Computed values

WMgCa2O6 in No. 14 by DFT-r2SCAN => V/N 11.6 Å³/atom [lab value: volume 11.60 Å³/atom (293 K, diffraction)]
Cu2NaKRb2Sb2 in No. 6, cell parameters taken from Rb2KNaCu2As2 by PBEsol0 => computed Eg 2.22 eV
Ti3TaC2Si2 in No. 25, under 3 GPa by OFR2 (remark: doubtful: the average over energy may be far from the value at the Fermi level itself, and can even change the other way) => DOS within ~0.2 eV of EF 0.520 states/eV per atom
GaIn5P6 in No. 156, (0001) plane strained biaxially by +1% by GFN1-xTB (tight binding) => V/N 26.1 Å³/atom
Ir2MgGe2 in No. 59 by DFT-PBEsol => θD from the mean sound velocity 294.4 K
In5GaAlN7 in R3m, -1.5% uniaxial strain along [0001] by GFN1-xTB (tight binding) => V/N 13.2 Å³/atom
PbCd2Se3 in P21/m by DFT-PBEsol => V/N 24.7 Å³/atom
Tl2Co2Ir2ZrHf in No. 115 by DFT-PBEsol => magnetic moment 0.26 Bohr magnetons per atom